Calculated properties

crystal & space group & theory & result & measured \\
\hline
monoclinic zirconium titanate & P2/c & r2SCAN + SOC & E$_{g}$ (r2SCAN+SOC) 3.48 eV & ZrTiO4 (alloy, Pbcn): band gap 3.65 eV (diffuse reflectance at room temperature) \\
orthorhombic Hf$_{5}$Al intermetallic & Cmmm & r²SCAN & ΔH$_{f}$ -0.1 eV atom⁻¹ & - \\
BaPuCl5 & C2/c & r2SCAN+U & opposite-spin valence band edge below the VBM 1.59 eV; absolute difference between majority- and minority-spin CBM energies 1.65 eV & - \\
monoclinic Li$_{6}$NICl$_{2}$ & C2/m & r2SCAN shifted to the HSE06 gap & threshold energy for direct absorption of 1 per micrometer 3.83 eV; calculated absorption onset energy minus bandgap 0.18 eV; threshold energy for direct absorption of 10 per micrometer 4.34 eV; linear absorption coefficient (direct transitions, 589 nm) 0.00 per μm; ideal solar cell efficiency for a 0.5 μm thick absorber with direct absorption only 0.2 % & - \\
Sr2ScCrO6 & C2/m & r2SCAN+U & m$_{e}$* (DOS) 1.6 m_0; effective DOS N$_{c}$ (T = 300 K) 4.9e+19 per cm³; energy distance to the next-lowest conduction band with the same spin orientation 0.01 eV; energy separation to the opposite-spin conduction band minimum 1.02 eV; effective mass of a hole (m*$_{h}$) 2.6 m_0; hole density-of-states effective mass 3.0 m_0 & - \\
tetragonal Co$_{4}$ZnGa$_{5}$ intermetallic & P4/mmm & r²SCAN & nearest-neighbour bond length d(Co–Ga) 2.44 Å; nearest-neighbour bond length d(Zn–Ga) 2.68 Å & - \\
hexagonal tungsten ruthenium boride WRuB$_{4}$ & P$\bar{6}$m2 & r²SCAN & first-neighbor distance r(B–B) 1.82 Å; nearest-neighbour bond length d(Ru–B) 2.18 Å; nearest-neighbour bond length d(W–B) 2.25 Å & - \\
monoclinic Mg$_{7}$Pd$_{2}$Zn$_{2}$ intermetallic & C2/m & r²SCAN & unscreened free-carrier plasma energy ħω_p 6.02 eV; lowest bare plasma energy over all polarisations 5.36 eV; ħω of the lowest plasmon 11.67 eV; plasmonic FOM (−Re ε/Im ε) at 633 nm 1.0; solar energy absorption of an opaque layer 24 %; T$_{vis}$ of a 10 nm film 23 % & - \\
tetragonal Au$_{5}$Al$_{3}$ intermetallic & P4/mmm & r²SCAN & C$_{abs}$/V of a small sphere in water (400–700 nm) 15 μm²/μm³; C$_{abs}$/V of a small sphere in water (700–1350 nm) 3.6 μm²/μm³ & - \\
tetragonal Y$_{3}$Ag intermetallic & P4/mmm & r²SCAN & orbital-resolved DOS at E$_{F}$ for Y 4d (eV⁻¹ per Y atom) 0.95; orbital-resolved DOS at E$_{F}$ for Ag 4d (eV⁻¹ per Ag atom) 0.064 & - \\
trigonal rubidium sodium molybdenum fluoride RbNaMoF$_{6}$ & P$\bar{3}$1c & HSE06 & calculated minimum vertical gap between the valence and conduction bands 2.28 eV & - \\
orthorhombic strontium nickel plutonium nitride SrNiPu$_{2}$N$_{4}$ & Cmcm & r²SCAN & strontium electric field gradient (V$_{zz}$) -4.73 ×10²¹ V/m²; EFG asymmetry parameter η at the Sr site 0.34; magnitude of the Sr quadrupole coupling constant 34.9 MHz; highest NQR transition frequency for Sr 5.76 MHz; nickel electric field gradient (V$_{zz}$) 5.34 ×10²¹ V/m²; EFG asymmetry parameter η at the Ni site 0.45 & - \\
Sc2Zn6Sn3 & P-62m & r²SCAN & ⟨ε$_{2}$^inter⟩ (800–2500 nm) 36 & - \\
monoclinic Sc$_{6}$GeAs$_{3}$P$_{2}$ & C2/m & r²SCAN & R(450 nm) 39 %; R(550 nm) 40 %; R(633 nm) 39 %; R(650 nm) 38 % & - \\
MgSeO3·2H2O & P21/c & r2SCAN shifted to the HSE06 gap & principal index of refraction at λ = 589 nm with vibration direction 17° from c 1.64; RI at 589 nm (along b) 1.69; principal refractive index at 589 nm (19° from a) 1.71 & - \\
hexagonal AgAl intermetallic & P$\bar{6}$m2 & r²SCAN & CIELAB lightness 89; CIELAB a* -1; b* value -2; CIELAB chroma 2 & - \\
KYbPS4 & Pnma & r2SCAN+rVV10 & nearest-neighbour bond length d(P–S) 2.04 Å; nearest-neighbour bond length d(Yb–S) 2.81 Å; nearest-neighbour bond length d(K–S) 3.18 Å & - \\
tetragonal Ba$_{2}$Pd$_{4}$PtSn$_{3}$ intermetallic & P$\bar{4}$m2 & r²SCAN & interband part of Im ε(ω) at a photon energy of 0.5 eV 68; interband part of Im ε(ω) at a photon energy of 0.75 eV 38; interband part of Im ε(ω) at a photon energy of 1 eV 23; interband part of Im ε(ω) at a photon energy of 1.25 eV 16; interband part of Im ε(ω) at a photon energy of 1.5 eV 13; interband part of Im ε(ω) at a photon energy of 2 eV 12 & - \\
monoclinic Fe$_{3}$GeC & C2/c & r²SCAN & orbital-resolved DOS at E$_{F}$ for Fe 3d (eV⁻¹ per Fe atom) 0.30; orbital-resolved DOS at E$_{F}$ for Ge 4s (eV⁻¹ per Ge atom) 0.013; orbital-resolved DOS at E$_{F}$ for Ge 4p (eV⁻¹ per Ge atom) 0.047; orbital-resolved DOS at E$_{F}$ for C 2p (eV⁻¹ per C atom) 0.056 & - \\
hexagonal Tb$_{5}$CuBi$_{3}$ intermetallic & P$\bar{6}$2m & r2SCAN+rVV10 & mean Bader basin volume V$_{Bader}$ of Tb 20.0 Å^3; mean Bader basin volume V$_{Bader}$ of Cu 22.0 Å^3; mean Bader basin volume V$_{Bader}$ of Bi 38.2 Å^3 & - \\
monoclinic Ag$_{7}$Ga$_{5}$ intermetallic & C2/m & r²SCAN & CIELAB lightness 89; CIELAB a* 0.00; b* value 0.00; CIELAB chroma 0.00 & - \\
C15H11CrNO3 & P-1 & r2SCAN+rVV10 & nitrogen 2p occupation number per atom 4.1; normalized first moment of the occupied N 2p projected density of states about the VBM -5.98 eV; hydrogen 1s occupation number per atom 0.7; normalized first moment of the occupied H 1s projected density of states about the VBM -6.75 eV; chromium 3d occupation number per atom 5.3; normalized first moment of the occupied Cr 3d projected density of states about the VBM -1.40 eV & - \\
monoclinic potassium sodium iron bromide KNaFe$_{2}$Br$_{6}$ & C2/c & r2SCAN+U+rVV10 & energy above the convex hull 54 meV/atom; mass per unit volume 3.56 g/cc & - \\
orthorhombic HfGa$_{2}$ intermetallic & Cmmm & r²SCAN & plasma frequency ω$_{p}$ 4.33 eV; root-mean-square Fermi velocity 6.76 ×10⁵ m/s; ρλ 18.7 ×10⁻¹⁶ Ω m²; min. plasma freq. 3.58 eV; maximum plasma frequency 4.76 eV; ρλ along the most favorable axis 14.4 ×10⁻¹⁶ Ω m² & - \\